Crystal  Space group  System  Theory  Result  experimental value
MoO7SeZn2  P2_1  -  vdW-DF2  lattice parameter along the a axis 5.256 Å; lattice parameter b 8.665 Å; lattice constant c 7.493 Å; ∠(a, c) 99.52 degrees  -
tetragonal CsPb2Br5  I4/mcm  -  HSE06  B0 12 GPa  bulk modulus 11.5 GPa (tetragonal layered, high-pressure diffraction)
layered LiCoO2  R-3m  on the r2SCAN+U structure  G0W0 from PBE  theoretical smallest valence-to-conduction band separation at the same k-point 2.13 eV  -
cubic Br6Cs2Sn  -  -  B3LYP  lattice parameter along the a axis 11.454 Å  a = 10.79 Å (J1_1 (K2PtCl6 type), diffraction)
monoclinic HfO2  P21/c  on the r2SCAN structure  HISS  theoretical bandgap energy 6.5 eV  band gap 5.7 eV (monoclinic)
CsIO3  R3m  on the r2SCAN structure  r²SCAN0  theoretical smallest valence-to-conduction band separation at the same k-point 5.26 eV  band gap 4.2 eV (powder)
cubic perovskite CaF3Rb  -  -  PBE0  lattice parameter along the a axis 4.476 Å  a = 4.452 Å
C15 Co2Ta  Fd-3m  -  r²SCAN+D4  spin moment of cobalt 1.51 μ_B  -